DFT results

Compound, Space group, System, Method, Theoretical band gap [eV], expt.
Zn6WTeN8, Pm, uniaxially strained by -2.4% along [001], HSE06@PBE, 2.54, -
HfSiO4 (hafnium(IV) silicate), P-3m1, -, r2SCAN, 4.34, HfSiO4 (amorphous): band gap = 6.0 eV
Al2S3, R-3c, +1% biaxial strain in the (0001) plane, PBE, 2.48, unstrained Al2S3 (P61): band gap = 4.1 eV
chalcopyrite silver gallium disulfide, -, +2% (001) biaxial strain, PBEsol, 0.93, "unstrained AgGaS2 (chalcopyrite, I-42d): band gap = 2.68 eV"
BaAlBO3F2, P-62c, -, r2SCAN, 7.23, optical gap = 7.52 eV (UV absorption edge)
In2TeS, Ama2, at 6 GPa, PBEsol, 0.00, -
Sc2InGaO6, Cm, -, LDA, 3.41, -
SrBiO2I, Cmcm, -0.5% uniaxial strain along [100], HSE06@PBE, 3.81, -
A-type Y2O3, P-3m1, -, GW (G0W0 from PBE), 5.70, "Y2O3 (cubic, Ia-3): band gap = 5.6 eV"
WSTe, P-6m2, "+3% uniaxial strain along [1-100], other dimensions held", PBE+D3(BJ), 0.00, -
Mo2SSe3, P-3m1, -, HSE06, 0.96, -
In3As2Sb, I-4m2, -, HSE03, 0.00, -